| Crystal | Symmetry | System | measured | Functional | Result |
|---|---|---|---|---|---|
| wurtzite ZnSe | - | at 1 GPa | ZnSe (F-43m) at ambient pressure: shear modulus 29.1 GPa; ZnSe (zincblende, F-43m) at ambient pressure: Young's modulus 67 GPa | GGA-PBEsol | G_Hill 28.12 GPa; E_Hill 74.36 GPa; C11 109.5 GPa; C12 54.61 GPa; C13 42.48 GPa |
| YScIn2N4 | Cm, no. 8 | - | - | PET-OMAD-S (machine-learned potential) | G_Hill 97.66 GPa; E_Hill 246.2 GPa; polycrystalline Poisson's ratio ν (Hill average) 0.260; isotropic aggregate V_P 6.619 km s⁻¹; transverse sound velocity v_t of the polycrystalline aggregate 3.768 km s⁻¹; θ_D from elastic constants 535.0 K |
| ScAlN2 | Pmmm, no. 47 | - | - | PET-OMAD-S (machine-learned potential) | G_Hill 162.2 GPa; E_Hill 391.1 GPa; polycrystalline Poisson's ratio ν (Hill average) 0.206; isotropic aggregate V_P 10.16 km s⁻¹; transverse sound velocity v_t of the polycrystalline aggregate 6.181 km s⁻¹; θ_D from elastic constants 950.7 K |
| BiSbSTeSe | Cm, no. 8 | - | - | SevenNet-0+D3(BJ) (machine-learned potential) | G_Hill 12.92 GPa; E_Hill 34.75 GPa; ω_max(Γ) of the simulation cell 218.8 1/cm; energy relative to the composition-weighted average of BiSbSTe2 and BiSbSSe2 in their Cm forms -7.230 meV/atom; polycrystalline Poisson's ratio ν (Hill average) 0.344 |
| Cs3SO4Cl | P-43m, no. 215 | - | - | SevenNet-0 (machine-learned potential) | G_Hill 9.19 GPa; E_Hill 24.95 GPa; C11 57.66 GPa; C12 14.93 GPa; C44 4.80 GPa; polycrystalline Poisson's ratio ν (Hill average) 0.357 |
| Y2SbSe | R-3m | - | - | PET-OMat-S (machine-learned potential) | G_Hill 34.09 GPa; E_Hill 87.56 GPa; C11 110.4 GPa; C12 37.90 GPa; C13 54.48 GPa; C33 94.82 GPa |
| Si7Sn | I-42m, no. 121 | - | - | PET-OMAD-S (machine-learned potential) | G_Hill 42.39 GPa; E_Hill 108.0 GPa; C11 120.1 GPa; C12 58.77 GPa; C13 59.58 GPa; C33 118.7 GPa |
| NaAgLiSb | P6_3mc, no. 186 | - | - | PET-OMat-S (machine-learned potential) | G_Hill 12.12 GPa; E_Hill 32.53 GPa; ω_max(Γ) of the simulation cell 314.5 1/cm; polycrystalline Poisson's ratio ν (Hill average) 0.342; isotropic aggregate V_P 3.244 km s⁻¹; transverse sound velocity v_t of the polycrystalline aggregate 1.589 km s⁻¹ |
| Cu4Sn2Se3STe2 | P1 | - | - | GGA-PBEsol | G_Hill 21.53 GPa; E_Hill 57.92 GPa; polycrystalline Poisson's ratio ν (Hill average) 0.345; isotropic aggregate V_P 3.922 km s⁻¹; transverse sound velocity v_t of the polycrystalline aggregate 1.907 km s⁻¹; θ_D from elastic constants 221.9 K |
| In3Al2P2As3 | R3m | - | - | MACE-MPA-0 (machine-learned potential) | G_Hill 26.77 GPa; E_Hill 70.87 GPa; C11 112.2 GPa; C12 49.73 GPa; C13 39.35 GPa; C33 121.9 GPa |
| Ba4Cd2BiAs3 | Cm, no. 8 | - | - | GGA-PBEsol | G_Hill 20.66 GPa; E_Hill 52.36 GPa; ω_max(Γ) of the simulation cell 162.4 1/cm; energy relative to the composition-weighted average of Ba2CdBi2 and Ba2CdAs2 in their Cmc21 forms 6.531 meV/atom; polycrystalline Poisson's ratio ν (Hill average) 0.267; isotropic aggregate V_P 3.277 km s⁻¹ |
| SrMgTi2O6 | Fm-3m | - | - | GGA-PBEsol | G_Hill 106.7 GPa; E_Hill 269.5 GPa; ω_max(Γ) of the simulation cell 877.8 1/cm; polycrystalline Poisson's ratio ν (Hill average) 0.263; isotropic aggregate V_P 8.669 km s⁻¹; transverse sound velocity v_t of the polycrystalline aggregate 4.916 km s⁻¹ |